Cu11 Ga3 (Pm, no. 6), In incorporated on the Ga sublattice (site 1 of 2), 1 in 6; LDA; near-Fermi-level density of states (DOS, window half-width ≈ 0.4 eV): 0.295 states/eV per atom
Ca1 O3 Sn1 (R-3, no. 148); HSE06; calculated maximum gap around the Fermi energy: 4.822 eV; calculated HOMO-LUMO energy gap ΔE_HL: 4.822 eV [measured: band gap 4.4 eV (powder, optical absorption)]
CuC4N2H4Cl2 (C2/m), sheet, 2 layers; r2SCAN+D3(BJ)-ATM; cleavage energy E_cl: 0.3 J/m2
Co1 Ge2 Ti1 (P4/nmm, no. 129); PBEsol; near-Fermi-level density of states (DOS, window half-width ≈ 0.4 eV): 0.620 states/eV per atom
InSiTe3 (P-31m), sheet, 1 layer; r2SCAN+D4; IP: 5.5 eV
Ge1 Pt1 Si2 Zr2 (100) surface (Pmn2_1, no. 31), 8.1 Å film; HSEsol; calculated bandgap: 0.0 eV
Nb2 Pd1 Te6, Mo incorporated on the Nb sublattice in a sheet, 1 in 6; HSE06 (remark: doubtful: it includes the strain energy of another functional's geometry); substitutional energy: 1.3 eV
B2 Co1 Ni1 (Pmc2_1, no. 26); r2SCAN; near-Fermi-level density of states (DOS, window half-width ≈ 0.4 eV): 0.476 states/eV per atom; G_H: 137.7 GPa; Young's modulus (Voigt–Reuss–Hill average): 358.2 GPa; E_mix (ref. CoB and NiB, both Pnma): 14.27 meV/atom; Poisson's ratio ν_H in the Hill approximation: 0.300; polycrystalline longitudinal elastic wave velocity v_l: 8.044 km/s
Y4Ru3Ni (I4/mmm); r2SCAN; calculated bandgap: 0.0 eV
Au1 Ba2 F1 O2 (R-3m, no. 166); SevenNet-0+D3(BJ) (machine-learned potential); bulk modulus B_0: 48 GPa
InGaAs2 (C222); DSH; calculated maximum gap around the Fermi energy: 0.929 eV; calculated HOMO-LUMO energy gap ΔE_HL: 0.929 eV [measured: Ga0.5In0.5As (alloy, F-43m): band gap 0.72 eV (polycrystal, 300 K, direct, n = 5e16 to 2.5e18 cm-3, photoconductivity)]
SrRu2GeAs (I4mm); MS-PBEl; near-Fermi-level density of states (DOS, window half-width ≈ 0.2 eV): 0.498 states/eV per atom
Ag3 Pd4 Ta2 (C2/m, no. 12); PBEsol; density: 13.19 g/cc; ⟨d_NN⟩: 2.738 Å; lattice parameter a: 8.706 Å; lattice parameter b: 3.915 Å; lattice parameter c: 8.533 Å; conventional unit-cell parameter β: 105.9 degrees
Mg1 Ni1 O2 (Pmmm, no. 47), Cu incorporated on the Ni sublattice, 1 in 8; r2SCAN; cell spin magnetic moment: 1 μB; largest single-site spin moment (m_max): 1.579 μB
Au1 Cl1 F1 (C2/c, no. 15); vdW-DF3-opt2; near-Fermi-level density of states (DOS, window half-width ≈ 0.4 eV): 0.434 states/eV per atom; E_mix (ref. AuF2 and AuCl2, both Cmce): -4.755 meV/atom
Ga4AlN3P2 (C2), (100) surface, 3.8 Å film; r2SCAN; CBM depth below vacuum: 4.7 eV
Al3 Cu2 Ni1 Y3 (10-10) surface (P-62m, no. 189), 18.0 Å film; HSEsol; electron work function: 3.0 eV
Ag1 La1 Y4 (P4/mmm, no. 123); mBEEF; calculated bandgap: 0.0 eV
As2 K1 (C2/m, no. 12); LDA; calculated bandgap: 0.2 eV
Cu1 Ni2 Sn4 (R-3m, no. 166); PET-OMat-S (machine-learned potential); formation energy per atom: -0.2 eV atom⁻¹
Ga4 La1 Sc2 (Immm, no. 71); vdW-DF2; near-Fermi-level density of states (DOS, window half-width ≈ 0.2 eV): 0.620 states/eV per atom
SrMg5Y4 (P4/mmm), La substituting for Y (next to 8 Mg and 6 Y), 1 in 16; HSE06; substitutional energy: 0.0 eV
Al2 C2 Cr1 Ti3 (P3m1, no. 156); HSE06 (remark: doubtful: the cell isn't fully relaxed); near-Fermi-level density of states (DOS, window half-width ≈ 0.4 eV): 0.315 states/eV per atom
As4 Ca1 Pd6 (P-6m2, no. 187), neutral missing Pd atom (11-fold site), 33-atom cell, from the pure elements; r2SCAN; energy of formation: 0.9 eV